MoNb2Al9 [Fmmm] was studied in PET-MAD-S 1.6 (machine-learned potential), where its formation enthalpy equals -0.44 eV per atom. Ti2TaRh [P4/mmm, #123] was studied in HSE06 hybrid DFT, where its cell volume per atom equals 15.9 Å³/atom. Within MACE-MPA-0 (machine-learned potential), PdAu2Zn2 [R-3m, #166] (-1% isotropic strain within the (0001) plane) (remark: without LO-TO splitting) is found to have a top zone-centre optical mode of 164 cm-1. Within DFT (PBEsol), Li2BeSi [F-43m, #216] is found to have a calculated band gap of 0.32 eV. Within DFT (PBEsol), Sc3MgAg2 [P4/mmm] is found to have a lowest zone-centre optic mode frequency (negative when imaginary) of 75.44 cm-1. Ca2SnSe3 [P-3m1] was studied in WC, where its cell volume per atom equals 26.0 Å³/atom. Within DFT-LDA, BaSrPBr [R3m, #160] (remark: doubtful) is found to have a hole effective mass (harmonic mean over directions) of 2.274 mₑ. Sn5Pb4Si [R3m, #160] was studied in DFT (PBEsol), where its lowest zone-centre optic mode frequency (negative when imaginary) equals 14.45 cm-1. Within PET-OMat-S (machine-learned potential), RbKTe [P4/nmm, #129] (remark: without LO-TO splitting) is found to have a top zone-centre optical mode of 133 cm-1. CaPd2PAs [I4mm, #107] was studied in HISS, where its calculated band gap equals 0.00 eV. Within HSE06 hybrid DFT, MoN2 (molybdenum dinitride) [P63/mmc, #194] (at a pressure of 5 GPa) is found to have a calculated band gap of 1.64 eV. Within r2SCAN meta-GGA, Ca4SSe3 [P4/mmm, #123] is found to have a shear modulus (VRH average) of 37.59 GPa, a Hill-averaged Young's modulus of 91.51 GPa, an elastic stiffness coefficient c11 of 101.8 GPa, an elastic stiffness coefficient c12 of 39.47 GPa and an elastic stiffness coefficient c13 of 20.46 GPa. Within r2SCAN meta-GGA, BaCaNi [P21/m, #11] ([100] axis strained uniaxially by +1%) (remark: without LO-TO splitting) is found to have a top zone-centre optical mode of 177 cm-1. SnPbGe2Si2 [P-1, #2] was studied in DFT (PBEsol), where its cell volume per atom equals 26.0 Å³/atom. HfZr2Au [P4/mmm, #123] was studied in BEEF-vdW (remark: without LO-TO splitting), where its top zone-centre optical mode equals 172 cm-1. fluorite-type PtGa2 [Fm-3m] (-1% uniaxial strain along [001]) was studied in HSE06 hybrid DFT, where its cell volume per atom equals 17.5 Å³/atom. In experiments on unstrained PtGa2 (Fm-3m), the volume is 17.21 Å³/atom (diffraction). Within PET-MAD-S 1.6 (machine-learned potential), BaSrAuSb [F-43m, #216] is found to have a lowest zone-centre optic mode frequency (negative when imaginary) of 46.82 cm-1. HfZr2SiO8 [P-42m, #111] (in the unit cell of HfZr2TiO8) was studied in HSE06 hybrid DFT, where its calculated band gap equals 5.36 eV. ZrAs2O6F2 [P-3m1] was studied in r2SCAN meta-GGA, where its calculated lowest direct bandgap equals 4.627 eV. Within Stillinger-Weber (force field), 9R-ZnS [R3m] is found to have a cell volume per atom of 19.7 Å³/atom. Measurements on ZnS (8-layer polytype, P63mc) find a volume of 19.71 Å³/atom (diffraction). Within PET-OMAD-S (machine-learned potential), VPd7 [I4/mmm] is found to have a lowest zone-centre optic mode frequency (negative when imaginary) of 106.8 cm-1. Within r2SCAN meta-GGA, scheelite-type yttrium vanadate ([001] axis strained uniaxially by +2%) is found to have an average lateral strain of -0.517 %. Within DFT-LDA, ZnGa2GeN4 [I-42m, #121] is found to have a formation enthalpy of -0.60 eV per atom. Within r2SCAN meta-GGA, V5RhAl2 [P-4m2, #115] is found to have a DOS within ~0.2 eV of EF of 0.630 states/eV per atom. Sn2PbGeSe2Te2 [Pm, #6] was studied in r2SCAN meta-GGA, where its calculated band gap equals 0.41 eV. Ti3ZrC2As2 [P3m1] was studied in PET-OMat-S (machine-learned potential), where its cell volume per atom equals 14.1 Å³/atom. Within SG4, BaNiZn [P-6m2, #187] (remark: without LO-TO splitting) is found to have a top zone-centre optical mode of 188 cm-1. Within SCAN0, Zn3Hg2Te5 [R3m] (on the lattice of Cd3Hg2Te5) is found to have a calculated band gap of 1.14 eV. LuCuGa [P63/mmc] was studied in PET-OMAD-S (machine-learned potential), where its formation enthalpy equals -0.47 eV per atom. Within HISS, CaZr2Ni2 [I4/mmm, #139] (in the unit cell of CaZr2Ir2) is found to have a calculated band gap of 0.00 eV. zinc-blende beryllium sulphide [F-43m, #216] (-1.5% isotropic strain within the (110) plane) was studied in r2SCAN meta-GGA, where its calculated lowest direct bandgap equals 6.039 eV. Mn2AlSi2 [P-3m1] was studied in DFT (PBEsol) (remark: not the ground state), where its bulk modulus equals 120 GPa.